DFT results

Task: estimate the HSE06 result for PtSbTe (Pmn2_1, No. 31).
Answer: frequency of the lowest Γ-point optical mode (negative values denote imaginary frequencies) 63.89 cm^-1

As measured, MnCo2Ge (Fm-3m) has a saturation moment per atom of 1.278 μB (saturation magnetisation).
Task: estimate the LDA result for Heusler MnCo2Ge.
Answer: net magnetic moment μ 1.25 Bohr magnetons per atom